DFT results

1. Fe13Co3 (#123): GGA-PBE net spin moment 2.35 Bohr magnetons per atom
2. chalcopyrite silver aluminium selenide, (110) biaxial strain, ε = +1.5%: GGA-PBE lowest optical-branch frequency at the BZ center (negative for an imaginary mode) 29.18 cm^-1
3. Ba4BiAsSb2O12 (#139): GGA-PBEsol average volume per atom 14.7 Å^3/atom
4. Sr2HfSnO6 (Fm-3m), at 4 GPa: GGA-PBE electron band mass 0.35 m_0
5. HfWO5 (#31), (010) biaxial strain, ε = -1%: GGA-PBE strain energy per atom 3.916 meV atom⁻¹, mean in-plane normal stress in the tension-positive convention -4.112 GPa
6. Sr3Mn2O8 (R-3m): HSE theoretical band-gap energy 3.22 eV
7. rhenium nitride tetrachloride (#79), uniaxial strain ∥ [001]: +0.8%: r²SCAN+rVV10 average lateral strain -0.220 %
8. Cd2SSe (Amm2): SevenNet-l3i5 (machine-learned potential) (remark: doubtful: it includes the strain energy of another functional's geometry) E_f -0.40 eV per atom
9. NbSnS4 (#164): PBE+D3(BJ) average volume per atom 20.4 Å^3/atom
10. zinc tin nitride (#187): r²SCAN mean density of states in a window of roughly ±0.2 eV centred on E_F 0.238 states/eV per atom
11. ZrSi4C3Ge2 (R3m): GGA-PBEsol unit cell dimension a 3.060 Å, c 52.01 Å, crystallographic density D_x 4.546 g/cm^3, average nearest-neighbor distance 2.102 Å, shortest C–neighbor distance in the first coordination shell 1.857 Å, longest C–neighbour distance in the first coordination sphere 1.926 Å
12. tetragonal STO (#140): mBJ (remark: doubtful) m_h* (harmonic average over directions) 1.578 m_0
13. In2AlSb2As (#156), (0001) biaxial strain, ε = +1.2%: r²SCAN strain energy per atom 2.973 meV atom⁻¹, mean in-plane normal stress in the tension-positive convention 1.268 GPa
14. InBSi (#194): PET-OMAD-S (machine-learned potential) bulk modulus K 70 GPa
15. delta-tungsten mononitride (#187): GGA-PBE average volume per atom 10.4 Å^3/atom [experimental value: volume = 10.23 Å³/atom (diffraction)]
16. SnPbGe2 (#160), uniaxial strain ∥ [0001]: +1%: MACE-MPA-0 (machine-learned potential) average volume per atom 30.5 Å^3/atom
17. ordered WSe1.75Te0.25 (#6), ε_biax = +1.6% in the (001) plane, all other strains zero: HSE06@PBE theoretical band-gap energy 1.19 eV
18. Sr3Ge2As4 (#14), (001) biaxial strain, ε = +1%: GGA-PBEsol average volume per atom 27.2 Å^3/atom [experimental value: unstrained Sr3Ge2As4 (P21/c): volume = 27.21 Å³/atom (diffraction)]
19. TiNiSi (F-43m): r²SCAN theoretical band-gap energy 0.87 eV
20. ordered Sn0.25Si0.25Ge0.5 (#8), ε_biax = +2% in the (001) plane, all other strains zero: r²SCAN strain energy per atom 9.355 meV atom⁻¹, mean in-plane normal stress in the tension-positive convention 3.037 GPa
21. cubic perovskite BTO: PBE0 theoretical direct gap E_g,dir 4.017 eV [experimental value: band gap = 3.41 eV (thermal gap from high-temperature equilibrium conductivity (above 600 C), conductivity minimum vs PO2)]
22. CuAl2O2S2 (#74): SevenNet-l3i5 (machine-learned potential) bulk modulus K 101 GPa
23. ordered In0.5Ga0.5P0.5Sb0.5 (#160): HSE theoretical direct gap E_g,dir 0.718 eV
24. Ge2BiSbS5 (#160): rev-vdW-DF2 crystallographic density D_x 5.005 g/cm^3, average nearest-neighbor distance 2.644 Å, unit cell dimension a 3.866 Å, c 48.92 Å, first-shell ⟨d⟩ at the S site 2.771 Å
25. NaHg2 (#191): GGA-PBE crystallographic density D_x 9.007 g/cm^3, average nearest-neighbor distance 3.115 Å, unit cell dimension a 5.198 Å, c 3.342 Å, average distance from the Na site to its 14 nearest neighbors 3.422 Å [experimental value: density = 9.96 g/cm³ (modified AlB2 type, X-ray density from lattice parameters), a = 5.029, c = 3.23 Å (diffraction)]
26. ThRu2Ge2 (#139): r²SCAN+rVV10 theoretical band-gap energy 0.00 eV
27. potassium germanium iodide (#221): GGA-PBEsol lowest optical-branch frequency at the BZ center (negative for an imaginary mode) -82.57 cm^-1
28. MoSnS4 (#65), external pressure of 3 GPa: r²SCAN mean density of states in a window of roughly ±0.2 eV centred on E_F 0.465 states/eV per atom
29. NbBSi2 (#160), (0001) biaxial strain, ε = +3%: PET-OMAD-S (machine-learned potential) average volume per atom 13.7 Å^3/atom
30. ordered Cd0.75Zn0.25S0.25Se0.75 (#160): rev-vdW-DF2 single-crystal elastic constant C33 82.19 GPa, single-crystal elastic constant C44 14.00 GPa, Hill-averaged Poisson ratio 0.359, longitudinal sound speed in the polycrystalline material 3.771 km/s, transverse wave speed c_T in a polycrystalline solid 1.768 km/s, Θ_D (elastic) 197.4 K
31. ZrV2N3 (#139): PW91 mean density of states in a window of roughly ±0.2 eV centred on E_F 0.663 states/eV per atom
32. ordered GaSe0.875S0.125 (#156), (0001) biaxial strain, ε = -3.6%: SevenNet-0+D3(BJ) (machine-learned potential) strain energy per atom 20.81 meV atom⁻¹, mean in-plane normal stress in the tension-positive convention -4.117 GPa